DFT results

HSE03 gives CuCo5 (Cmmm) (+2.25% biaxial strain in the (100) plane, other dimensions held) a calculated band gap of 0.00 eV. BEEF-vdW predicts that AlB4N5 (Imm2) has a calculated band gap of 3.61 eV. HSE06 hybrid DFT predicts that rhombohedral AuF₆V (R3̄, No. 148) (+3% axial strain along [0001] at fixed cross-section) has a calculated band gap of 1.98 eV. r2SCAN meta-GGA gives tetragonal FePt₂ (I4₁/amd, No. 141) (non-spin-polarized) a calculated band gap of 0.00 eV. HSE06 hybrid DFT gives triclinic GePZr₃ (P1̄, No. 2) a calculated band gap of 0.00 eV. r2SCAN+D3(BJ) predicts that tetragonal GaSrZn₃ (I4mm, No. 107) has a calculated band gap of 0.00 eV. HSE06 hybrid DFT gives tetragonal BiGaSn (I4mm, No. 107) ((100)-plane biaxial strain: +1%) a calculated band gap of 0.00 eV. r2SCANh predicts that trigonal CrCu₂GaO₄ (P3̄m1, No. 164) (spin-parallel state) has a calculated band gap of 2.39 eV. As measured, CuGa0.5Cr0.5O2 (alloy, rhombohedral delafossite, R-3m) has an optical gap of 3.13 eV (film, 300 K, UV-Vis transmittance).